First-principles data

HfMg2Se8Sn2 (space group P43) by r2SCAN+rVV10 → bulk modulus 45 GPa
Ga12SbAs2P9 (space group Cm) by HSE06 → theoretical E_g^SOC 1.27 eV
Ag24Br8OS7 (space group P-1), (001) slab by r²SCAN (remark: perhaps lowered by a distortion) → surface energy σ 0.3 J m⁻²
CaLi2O4Si (space group I-42m) by PBEsol ΔSCF, scaled to measurement → estimated E_abs (Ce³⁺, lowest 4f→5d) 3.40 eV